| Compound | Space group | Case | Method | Remark | Result | expt. |
|---|---|---|---|---|---|---|
| CrI2 | Cmc21 | sheet, 2 layers | PBE+D3(BJ) | - | ⟨d_NN⟩ 2.741 Å; thickness between the outermost atoms 9.928 Å; mean layer spacing 6.632 Å | - |
| cubic Ni3In | Pm-3m, No. 221 | (111) slab, d_slab = 4.3 Å | PET-OMat-S (machine-learned potential) | - | surface formation energy 1.28 J/m^2 | - |
| GaTe | - | sheet | PBE+D3 | - | CBM depth below vacuum 3.67 eV | - |
| orthorhombic Co2C | Pnnm, No. 58 | (001) slab, d_slab = 7.1 Å | DFT-LDA | - | surface formation energy 3.45 J/m^2 | - |
| trigonal In9Ga3Se6TeS5 | P31m, No. 157 | - | r²SCAN+D4 | doubtful: it includes the strain energy of another functional's geometry | formation energy referenced to the P3m1 phases of In3GaSe2S2 and In3GaSe2Te2 -0.789 meV/atom | - |
| orthorhombic YTlBr4 | Cmmm, No. 65 | (010) slab, d_slab = 10.5 Å | PET-MAD-S 1.6 (machine-learned potential) | - | surface formation energy 0.04 J/m^2 | - |
| Pb5Se4Te | R-3m | - | PET-OMat-S (machine-learned potential) | - | incompressibility 43 GPa | - |
| triclinic MgH2WO5 | P-1, No. 2 | - | MACE-MPA-0 (machine-learned potential) | - | mean atomic volume 12.5 Å^3/atom | - |
| hexagonal GaSe | P63/mmc, No. 194 | - | DFT (PBEsol) | - | density of states within about 0.2 eV of the Fermi energy 0.326 states/eV per atom | - |
| Fe2Ni | P-3m1 | (10-11) surface, 5.9 Å film | DFT (PBEsol) | - | magnetic moment per atom 2.05 Bohr magnetons per atom | - |
| M'-YTaO4 | - | - | DFT (PBE) | - | theoretical E_gap 4.05 eV | band gap 5.1 eV (powder, absorption edge and luminescence excitation) |
| monoclinic Si5C | C2/m, No. 12 | Mg atom occupying a Si lattice site (MgSi) (site 1 of 5), substitution level 1/20 | DFT-LDA | doubtful: it includes the strain energy of another functional's geometry | substitution energy 1.17 eV | - |